CrPtGa (space group P3m1)
functional: DFT-HSE06
calculated band gap: 0.00 eV

tetragonal CoAg2AuIn2 (space group P-4m2, No. 115)
functional: MACE-MPA-0 (machine-learned potential)
ΔEf: 0.11 eV atom⁻¹

cubic NiAgAl2 (space group Fm-3m, No. 225)
functional: EAM (force field)
minimum optical phonon frequency ω_min at the Γ point (imaginary modes negative): 114.6 1/cm

SO2 (space group Aea2), at 1 GPa
functional: HSE06+D3
calculated band gap: 4.28 eV

tetragonal AuCu2Hg (space group I-4m2, No. 119)
functional: WC
ΔEf: -0.05 eV atom⁻¹

Y2Ga2Ge2N (space group I4/mmm), on the lattice of Y2Sc2Ge2N
functional: DFT-PBEsol
DOS within ~0.2 eV of EF: 0.386 states/eV per atom

Cr5Ir (space group P4/mmm), +1.5% biaxial strain in the (001) plane
functional: DFT-PBEsol
εzz (z normal to the (001) plane): -1.359 %

ReO3-type titanium trifluoride
functional: LDA+U
magnetic moment: 0.25 μB per atom

orthorhombic Mn2B2Ge (space group Cmmm, No. 65)
functional: DFT-PBEsol
ΔEf: -0.22 eV atom⁻¹

orthorhombic CoPd (space group Pmma, No. 51), (001)-plane biaxial strain: +3%
functional: DFT-PBEsol
atomic volume: 13.1 Å3/atom

triclinic CuAgAl2S3Te (space group P1, No. 1), 50% unlike-species pairs, P1 ordering
functional: SCAN0
remark: doubtful: it includes the strain energy of another functional's geometry
energy difference ΔE with respect to the P1 arrangement having 67% dissimilar-atom pairs: 58.10 meV per atom

orthorhombic LaYNi2Ge4 (space group Amm2, No. 38), (001)-plane biaxial strain: -0.75%
functional: DFT-r2SCAN
maximum distance from La to its first-shell neighbors: 3.589 Å
εzz (z normal to the (001) plane): 0.695 %

β-silver bismuth selenide
functional: r2SCAN+rVV10
atomic volume: 24.5 Å3/atom
lab value: volume = 24.77 Å³/atom (diffraction)

D019 V3Sn (space group P63/mmc)
functional: RPA@r2SCAN
ΔEf: -0.11 eV atom⁻¹
lab value: V3Sn (cubic, Pm-3n): formation enthalpy = -66.9 kJ/mol (298 K)

orthorhombic In2Te (space group Fmm2, No. 42), sheared by +5.4% between the [100] and [010] axes
functional: DFT (LDA)
DOS within ~0.2 eV of EF: 0.370 states/eV per atom
average vF: 7.760 10⁵ m/s
E(ε) − E(0): 7.787 meV per atom
shearing stress (τ): 1.520 GPa

triclinic Au8In2Bi (space group P-1, No. 2), (100)-plane biaxial strain: -1.6%
functional: MACE-MPA-0 (machine-learned potential)
remark: doubtful
E(ε) − E(0): 1.328 meV per atom
mean biaxial stress (tension positive): -0.628 GPa